DFT results

| formula | symmetry | case | theory | result | measured |
|---|---|---|---|---|---|
| ThCu2Sn2 | P4/nmm | - | r²SCAN | shear modulus 31 GPa; Young's modulus 84.4 GPa | - |
| YPt2Al | R-3m | - | r²SCAN | formation energy -1.20 eV per atom | - |
| NaMnCrO4 | P21/m | - | r2SCAN+rVV10 | formation energy -2.26 eV per atom | - |
| Na2CuBe3P3 | P63mc | - | r2SCAN+rVV10 | volume 15.7 Å³ per atom | - |
| NiBO3 | R-3 | compare: mixture | LDA against the same mixture | energy in LDA above the mixture of its competing phases 111 meV per atom | - |
| Ba2SiSe4 | P21/m | - | r2SCAN+rVV10 | formation energy -1.72 eV per atom | - |
| Th2(CN2)N2 | P-1 | - | HSE06 | bulk modulus in HSE06 128 GPa; shear modulus in HSE06 51 GPa; Young's modulus in HSE06 135 GPa | - |
| EuAlSiN3 | P21 | - | PBEsol | energy to lift an f electron into the empty bands, in the Hubbard-I limit 1.7 eV | - |
| BaSrTi2O6 | Fm-3m | - | r²SCAN | bulk modulus 185 GPa | - |
| Ag5Ni2Sb2O10 | C2/m | - | r²SCAN | magnetic moment 0.00 μB per atom | - |
| TlAg3S2 | P-3m1 | - | HSEsol | formation energy -0.13 eV per atom | TlAg3S2 (phase not stated): formation enthalpy -118 kJ/mol (298 K, EMF) |
| demicheleite-(Cl) (BiSCl) | - | - | r2SCAN+D3 | density 5.93 g/cm³; energy above competing phases -35 meV/atom | density 6.04 g/cm³ (298 K, X-ray) |
| Ni9Bi | I4/mmm | - | r²SCAN | formation energy 0.03 eV per atom | - |
| ZrCoGe | Pnma | - | r²SCAN | volume 15.6 Å³ per atom | - |
| NaLi2YSb2 | P-3m1 | - | HSE06 | magnetic moment 0.00 μB per atom | - |
| Na2ZrF6 | P-62m | - | r²SCAN | calculated least direct gap 7.54 eV | - |
| TiVO3 | R-3 | - | r²SCAN | magnetic moment 0.00 μB per atom | - |
| KCuVSe3 | Cmcm | - | r²SCAN | largest atomic moment 1.74 μB; magnetisation 0.12 T; size of the spin polarisation at Fermi level 72 %; lead of parallel spins over the best other order 5 meV per magnetic atom | - |
| TmAgTe2 | P3m1 | - | the Hubbard-I limit (on PBEsol, with multiplets scaled to measurement) | f ion's valence in the Hubbard-I limit 3; energy to bring an electron from the filled bands into the f shell, in the Hubbard-I limit 1.9 eV | - |
| CaCd(CO3)2 | R-3 | - | r²SCAN | density 3.81 g/cm³; energy above competing phases 0 meV/atom; cohesive energy 5.51 eV/atom | - |
| Na2CrO3 | Cmc21 | - | r2SCAN+U | density 2.97 g/cm³ | - |
| CaMnCoGe2 | P4/mmm | - | PBE | magnetic moment 0.00 μB per atom | - |
| NaGdTe2 | R-3m | - | r2SCAN+rVV10 | volume 31.6 Å³ per atom | - |
| CaAl2O4 | Fd-3m | - | r2SCANh | calculated least direct gap 6.21 eV; density 3.51 g/cm³; energy above competing phases 153 meV/atom | CaAl2O4 (P21/c): density 2.98 g/cm³ |
| Nb8SeS | P4/nmm | - | r2SCAN+rVV10 | density 7.88 g/cm³; energy above competing phases 17 meV/atom; cohesive energy 6.42 eV/atom; states at Fermi level 0.80 per eV per atom | - |
| KLuP2S6 | Fdd2 | gap: HSE06 | the Bethe-Salpeter equation (on r2SCAN's bands, from HSE06's gap) | photon energy of the first bright exciton (counted from HSE06's gap) 3.30 eV | - |
| KSi3O5N | P21 | - | HSE06 | calculated least direct gap 6.58 eV | - |
| Fr4SnPo2Se | Cmc21 | - | r2SCAN+rVV10 | density 5.87 g/cm³; energy above competing phases 46 meV/atom | - |
| HfSiO4 | I41/amd | - | PBE | formation energy -3.14 eV per atom | formation enthalpy -2050.6 kJ/mol, or -3.5422 eV/atom (hafnon (zircon structure), 298 K, drop solution calorimetry) |
| UNI | P4/nmm | - | PBE | magnetic moment 0.67 μB per atom | - |
| Cr6ZnSi | Pm-3 | - | r²SCAN | bulk modulus 15 GPa | - |
| CsSrCo4O7 | R3 | - | r2SCAN+U | density 4.93 g/cm³; energy above competing phases 76 meV/atom | - |